First-principles data

| crystal | space group | system | measured | functional | remark | result |
|---|---|---|---|---|---|---|
| TlSe-type TlInSe2 | - | - | refractive index = 3.26 (at 1150 nm, along c, Sellmeier fit to earlier ellipsometry data) | r2SCAN, of the electrons alone, at long wavelengths | - | Δn 0.151; RI 2.903 |
| TaS | P-6m2 | - | - | DFT (r2SCAN) | - | net magnetic moment μ 0.00 μB/atom |
| Ge2Se3 | #166 | - | - | DFT (r2SCAN) | - | bulk modulus B 28 GPa |
| SmZnSn | #194 | - | - | DFT (r2SCAN) | - | shear modulus 49 GPa; modulus of elasticity 120 GPa |
| K3NO4 | #62 | - | - | hybrid DFT (HSE06) | - | net magnetic moment μ 0.00 μB/atom |
| YPt2Ge | #62 | - | - | G0W0@r2SCAN | - | inelastic lifetime τ of 2 eV electrons in the G0W0 approximation 10.3 fs; λ_IMFP of electrons at an energy of 2 eV (G0W0) 2.5 nm; λ_IMFP of electrons at an energy of 5 eV (G0W0) 0.7 nm; G0W0 quasiparticle lifetime of holes 2 eV below the Fermi level 9.6 fs; inelastic mean free path (IMFP) of 2 eV holes from G₀W₀ 1.7 nm |
| double perovskite La2NiTiO6 | - | - | - | r2SCAN+U, at 300 K with vibrations | - | finite-temperature volume V at 300 K (r²SCAN+U, vibrations included) 12.32 A^3/atom |
| Rb2HgAsI6 | #225 | (110) face | - | r2SCAN+rVV10 | - | surface energy 0.18 J/m² |
| EuGd2Te4 | #62 | temperature: 300 | - | Boltzmann equation in PET-OMat, on a structure that the potential relaxed and DFT didn't | without scattering by spins | lattice contribution to the thermal conductivity along b at 300 K (Boltzmann transport, ML interatomic potential) 0.91 W m-1 K-1; c-axis lattice thermal conductivity at 300 K from the Boltzmann transport equation with a machine-learned potential 0.54 W m-1 K-1 |
| La4IrSe3 | #166 | - | - | r2SCAN+rVV10 | - | cell volume per atom 28.0 A^3/atom |
| BaAg6Ge2 | #123 | - | - | r2SCAN+rVV10 | - | shear modulus 30 GPa; modulus of elasticity 81 GPa |
| GaZr4Se8 | #216 | - | - | r2SCAN+rVV10 | - | plasma energy along the a direction 1.79 eV; plasma energy along the b direction 1.79 eV; Drude plasma frequency for E ∥ c 1.79 eV; largest principal value of the plasma frequency tensor 1.79 eV |